First-principles data

According to r2SCAN+rVV10, LiNdCl₄ (lithium neodymium chloride) [I4₁/a] has a lattice thermal conductivity in its best direction at 300 K by the Boltzmann equation in r2SCAN of 1.88 W/(m K).
According to r2SCAN meta-GGA, LaPO4 [P21/c] has a lattice thermal conductivity in its best direction at 300 K by the Boltzmann equation in r2SCAN of 4.36 W/(m K).
According to r2SCAN meta-GGA, Zn₂SnGeAs₄ [I4̄] has a lattice thermal conductivity in its best direction at 300 K by the Boltzmann equation in r2SCAN of 16.24 W/(m K).
According to r2SCAN meta-GGA, Cd₂HfO₄ (cadmium hafnium oxide) [C2/m] has a lattice thermal conductivity in its best direction at 300 K by the Boltzmann equation in r2SCAN of 7.63 W/(m K).
According to r2SCAN meta-GGA, Cu₂ZnSiSe₃S [Cm] has a lattice thermal conductivity in its best direction at 300 K by the Boltzmann equation in r2SCAN of 5.40 W/(m K).
At the r2SCAN meta-GGA level, Li₂ZnGeO₄ [Pc] shows a lattice thermal conductivity in its best direction at 300 K by the Boltzmann equation in r2SCAN of 15.22 W/(m K).
According to r2SCAN+rVV10, Al₂GeS [I4̄2d] (temperature: 300, grain: 20) has a lattice thermal conductivity in its best direction at 300 K by the Boltzmann equation in r2SCAN of 17.98 W/(m K), a mean lattice thermal conductivity with one isotope of each element at 300 K by the Boltzmann equation in r2SCAN of 18.39 W/(m K), a share of the heat-carrying phonons' scattering that is by four-phonon collisions at 300 K by the Boltzmann equation in r2SCAN of 7.4 %, a free path beyond which half of the heat is carried at 300 K by the Boltzmann equation in r2SCAN of 165.7 nm, a lattice thermal conductivity along a at 300 K by the Boltzmann equation in r2SCAN of 17.45 W/(m K) and a lattice thermal conductivity along b at 300 K by the Boltzmann equation in r2SCAN of 17.45 W/(m K).
At the r2SCAN+rVV10 level, Ge₂SeS [P1̄] shows a lattice thermal conductivity in its best direction at 300 K by the Boltzmann equation in r2SCAN of 6.84 W/(m K).
According to r2SCAN+rVV10, CuIn₃P₂Te₂ [P4̄m2] has a lattice thermal conductivity in its best direction at 300 K by the Boltzmann equation in r2SCAN of 12.46 W/(m K).
At the r2SCAN+rVV10 level, chalcopyrite CuAlTe₂ shows a lattice thermal conductivity in its best direction at 300 K by the Boltzmann equation in r2SCAN of 11.14 W/(m K).
At the r2SCAN+rVV10 level, CdInAsS [R3m] shows a lattice thermal conductivity in its best direction at 300 K by the Boltzmann equation in r2SCAN of 12.71 W/(m K).
At the r2SCAN meta-GGA level, Mg₂Ge₃O₈ [P6₃mc] (temperature: 300) shows a lattice thermal conductivity in its best direction at 300 K by the Boltzmann equation in r2SCAN of 15.52 W/(m K), a mean lattice thermal conductivity with one isotope of each element at 300 K by the Boltzmann equation in r2SCAN of 13.78 W/(m K), a share of the heat-carrying phonons' scattering that is by four-phonon collisions at 300 K by the Boltzmann equation in r2SCAN of 2.0 %, a free path beyond which half of the heat is carried at 300 K by the Boltzmann equation in r2SCAN of 60.7 nm, a lattice thermal conductivity along a at 300 K by the Boltzmann equation in r2SCAN of 15.52 W/(m K) and a lattice thermal conductivity along b at 300 K by the Boltzmann equation in r2SCAN of 15.52 W/(m K).
At the r2SCAN+rVV10 level, Mg₂CdTeSe₂ [Cmc2₁] shows a lattice thermal conductivity in its best direction at 300 K by the Boltzmann equation in r2SCAN of 5.03 W/(m K).
At the r2SCAN meta-GGA level, Ba₂NbN₃ (barium niobium nitride) [C2/c] shows a lattice thermal conductivity in its best direction at 300 K by the Boltzmann equation in r2SCAN of 2.27 W/(m K).
According to r2SCAN meta-GGA, Hg2ZnS3 [Cmc21] has a lattice thermal conductivity in its best direction at 300 K by the Boltzmann equation in r2SCAN of 0.99 W/(m K).
At the r2SCAN+rVV10 level, tetragonal chalcocite (Cu₂S) shows a lattice thermal conductivity in its best direction at 300 K by the Boltzmann equation in r2SCAN of 1.32 W/(m K).
At the r2SCAN meta-GGA level, InSbO₄ [P2/c] shows a lattice thermal conductivity in its best direction at 300 K by the Boltzmann equation in r2SCAN of 20.51 W/(m K).
At the r2SCAN+rVV10 level, AgMgInTe₃ (silver magnesium indium telluride) [Cm] shows a lattice thermal conductivity in its best direction at 300 K by the Boltzmann equation in r2SCAN of 2.05 W/(m K).
According to r2SCAN meta-GGA, stannite-type CuZn₂GaSe₄ has a lattice thermal conductivity in its best direction at 300 K by the Boltzmann equation in r2SCAN of 9.94 W/(m K), a mean lattice thermal conductivity with one isotope of each element at 300 K by the Boltzmann equation in r2SCAN of 9.59 W/(m K), a share of the heat-carrying phonons' scattering that is by four-phonon collisions at 300 K by the Boltzmann equation in r2SCAN of 13.2 %, a free path beyond which half of the heat is carried at 300 K by the Boltzmann equation in r2SCAN of 149.7 nm, a lattice thermal conductivity along a at 300 K by the Boltzmann equation in r2SCAN of 9.17 W/(m K) and a lattice thermal conductivity along b at 300 K by the Boltzmann equation in r2SCAN of 9.17 W/(m K).
According to r2SCAN meta-GGA, PbSiTeO₆ [P312] has a lattice thermal conductivity in its best direction at 300 K by the Boltzmann equation in r2SCAN of 6.98 W/(m K) and a rise in the lattice thermal conductivity in r2SCAN at 300 K with one isotope of each element of 1.2 %.
At the r2SCAN meta-GGA level, SrO₃ (strontium oxide) [Aea2] shows a lattice thermal conductivity in its best direction at 300 K by the Boltzmann equation in r2SCAN of 2.64 W/(m K) and a rise in the lattice thermal conductivity in r2SCAN at 300 K with one isotope of each element of 0.11 %.
At the r2SCAN meta-GGA level, Ca₄TeSe₃ [R3m] (temperature: 300) shows a lattice thermal conductivity in its best direction at 300 K by the Boltzmann equation in r2SCAN of 3.68 W/(m K), a mean lattice thermal conductivity with one isotope of each element at 300 K by the Boltzmann equation in r2SCAN of 3.08 W/(m K), a share of the heat-carrying phonons' scattering that is by four-phonon collisions at 300 K by the Boltzmann equation in r2SCAN of 13.3 %, a free path beyond which half of the heat is carried at 300 K by the Boltzmann equation in r2SCAN of 16.2 nm, a lattice thermal conductivity along a at 300 K by the Boltzmann equation in r2SCAN of 3.68 W/(m K) and a lattice thermal conductivity along b at 300 K by the Boltzmann equation in r2SCAN of 3.68 W/(m K).
At the r2SCAN+rVV10 level, La₃InSe₆ (lanthanum indium selenide) [Cmc2₁] shows a lattice thermal conductivity in its best direction at 300 K by the Boltzmann equation in r2SCAN of 2.34 W/(m K).
At the r2SCAN meta-GGA level, RaAl₂O₄ (radium aluminum oxide) [P6₃22] shows a lattice thermal conductivity in its best direction at 300 K by the Boltzmann equation in r2SCAN of 3.80 W/(m K).
According to r2SCAN meta-GGA, Cd2Si2As3P [C2] has a lattice thermal conductivity in its best direction at 300 K by the Boltzmann equation in r2SCAN of 9.13 W/(m K).
At the r2SCAN meta-GGA level, Ga₂AlN₃ (gallium aluminum nitride) [Imm2] shows a lattice thermal conductivity in its best direction at 300 K by the Boltzmann equation in r2SCAN of 149.86 W/(m K).
According to r2SCAN meta-GGA, Zn4Sn2O7(O3) [Imm2] has a lattice thermal conductivity in its best direction at 300 K by the Boltzmann equation in r2SCAN of 2.69 W/(m K).
At the r2SCAN+rVV10 level, MgZnS₂ (magnesium zinc sulfide) [Pmn2₁] shows a lattice thermal conductivity in its best direction at 300 K by the Boltzmann equation in r2SCAN of 17.45 W/(m K).
At the r2SCAN+rVV10 level, InGeTe3 [R-3] (temperature: 300, grain: 20) shows a lattice thermal conductivity in its best direction at 300 K by the Boltzmann equation in r2SCAN of 2.26 W/(m K), a mean lattice thermal conductivity with one isotope of each element at 300 K by the Boltzmann equation in r2SCAN of 1.76 W/(m K), a share of the heat-carrying phonons' scattering that is by four-phonon collisions at 300 K by the Boltzmann equation in r2SCAN of 6.6 %, a free path beyond which half of the heat is carried at 300 K by the Boltzmann equation in r2SCAN of 36.2 nm, a lattice thermal conductivity along a at 300 K by the Boltzmann equation in r2SCAN of 2.26 W/(m K) and a lattice thermal conductivity along b at 300 K by the Boltzmann equation in r2SCAN of 2.26 W/(m K). When it is measured, the thermal conductivity is 0.78 W/(m K) (polycrystal, 295 K, laser flash with Dulong-Petit heat capacity).
At the r2SCAN meta-GGA level, Ca₆HfS₈ (calcium hafnium sulfide) [Fm3̄m] shows a lattice thermal conductivity in its best direction at 300 K by the Boltzmann equation in r2SCAN of 5.46 W/(m K).
According to r2SCAN meta-GGA, InTa₃O₉ (indium tantalum oxide) [P2₁/m] has a lattice thermal conductivity in its best direction at 300 K by the Boltzmann equation in r2SCAN of 3.98 W/(m K).
At the r2SCAN meta-GGA level, B3 MgTe (temperature: 300) shows a lattice thermal conductivity in its best direction at 300 K by the Boltzmann equation in r2SCAN of 18.08 W/(m K), a mean lattice thermal conductivity with one isotope of each element at 300 K by the Boltzmann equation in r2SCAN of 19.17 W/(m K), a share of the heat-carrying phonons' scattering that is by four-phonon collisions at 300 K by the Boltzmann equation in r2SCAN of 18.8 %, a free path beyond which half of the heat is carried at 300 K by the Boltzmann equation in r2SCAN of 122.4 nm, a lattice thermal conductivity along a at 300 K by the Boltzmann equation in r2SCAN of 18.08 W/(m K) and a lattice thermal conductivity along b at 300 K by the Boltzmann equation in r2SCAN of 18.08 W/(m K).